Calculated properties

Within PBEsol, Ga7NP6 [I-4m2] is found to have a cell volume per atom of 18.6 Å^3/atom.
CdZn2SeS2 [Cc] was studied in LDA, where its cell volume per atom equals 21.5 Å^3/atom.
Within HSE06, Hg2GeTe4 [I-42m] is found to have a cell volume per atom of 35.2 Å^3/atom.
Within PBEsol, Pb3ZnSTeSe2 [Amm2] (remark: doubtful: it relaxed to a cell whose proportions differ from the given one's by over 8%) is found to have a cell volume per atom of 27.9 Å^3/atom.
W3MoS4Te4 [P3m1] (-2% biaxial strain in the (0001) plane) was studied in PET-OMAD-S+D3(BJ) (machine-learned potential), where its cell volume per atom equals 19.0 Å^3/atom.
CdAlSbSe [R3m] (-1% biaxial strain in the (0001) plane) was studied in PBEsol, where its cell volume per atom equals 28.1 Å^3/atom.
K3Na3SbAs2H3 [R3] was studied in r2SCAN, where its cell volume per atom equals 26.2 Å^3/atom.
Within r2SCAN+SOC, CaAu2AgZn2 [P-3m1] is found to have a cell volume per atom of 19.0 Å^3/atom.
Within r2SCAN, zinc-blende BeS [F-43m] (-1.5% biaxial strain in the (110) plane) is found to have a cell volume per atom of 14.1 Å^3/atom.
Within HSE06, PbSnSSe [P2/m] (-1% uniaxial strain along [100]) is found to have a cell volume per atom of 27.0 Å^3/atom.
Within r2SCAN, Mg2Hg2SSe3 [P3m1] (-1% biaxial strain in the (10-10) plane) is found to have a cell volume per atom of 26.8 Å^3/atom.
Within rMS-RPBEl, Cu2GaAlSe2S2 [P1] is found to have a cell volume per atom of 20.4 Å^3/atom.
Within r2SCAN, CsHO [Cmc21] is found to have a cell volume per atom of 18.6 Å^3/atom.
Within r2SCAN, Cd3Ag [Cmmm] is found to have a cell volume per atom of 20.0 Å^3/atom.
Within EAM (force field), TiPd2 [I4/mmm] (remark: doubtful: it relaxed to a cell whose proportions differ from the given one's by over 8%) is found to have a cell volume per atom of 16.3 Å^3/atom.
Within PBEsol, Mo2Co3Cu [R-3m] is found to have a cell volume per atom of 11.8 Å^3/atom.
Ba2In2O5 (barium indate) [P21/c] was studied in MACE-MPA-0+D3(BJ) (machine-learned potential), where its cell volume per atom equals 23.1 Å^3/atom. In the lab, Ba2In2O5 (Ima2) shows a volume of 16.97 Å³/atom (diffraction).
Within HISS, SrRhGa [P4/nmm] is found to have a cell volume per atom of 24.3 Å^3/atom.
Within MACE-MPA-0 (machine-learned potential), L12 Au3Cu is found to have a cell volume per atom of 16.7 Å^3/atom. In the lab, it shows a volume of 15.58 Å³/atom (diffraction).
Within PET-OMat-S (machine-learned potential), Ni5Li [P4/mmm] is found to have a cell volume per atom of 11.1 Å^3/atom.
Within PBEsol, ZrCoBi [F-43m] is found to have a cell volume per atom of 19.3 Å^3/atom.
Within HSE06, Pb4CGe3 [P-4m2] (-3% biaxial strain in the (001) plane) is found to have a cell volume per atom of 27.3 Å^3/atom.
Ti4C3Si [Pmm2] was studied in optB88-vdW, where its cell volume per atom equals 12.4 Å^3/atom.
AuCu [P213] was studied in r2SCAN+SOC, where its cell volume per atom equals 14.8 Å^3/atom. In experiments on AuCu (P4/mmm), the volume is 14.39 Å³/atom (diffraction).
Within SG4, Ga4P2AsSb [P3m1] (-2% uniaxial strain along [1-100]) is found to have a cell volume per atom of 22.3 Å^3/atom.
Within GFN1-xTB (tight binding), SnSi2 [I-4m2] is found to have a cell volume per atom of 25.1 Å^3/atom.
Au2CuSn [Pm] was studied in MACE-MPA-0 (machine-learned potential), where its cell volume per atom equals 19.6 Å^3/atom.
Ta3Ru2In3 [P-62m] was studied in PBEsol, where its cell volume per atom equals 17.8 Å^3/atom.
Pt7Pd [Fm-3m] was studied in EAM (force field), where its cell volume per atom equals 15.0 Å^3/atom.
IrSn [Cmcm] was studied in PBEsol, where its cell volume per atom equals 19.2 Å^3/atom. In experiments on IrSn (P63/mmc), the volume is 19.05 Å³/atom (diffraction).
Within r2SCAN, LuPt2Si2 [I4/mmm] is found to have a cell volume per atom of 16.7 Å^3/atom. In experiments on it, the volume is 16.67 Å³/atom (diffraction).
Within MS0, Ge3Te [P4/mmm] is found to have a cell volume per atom of 21.9 Å^3/atom.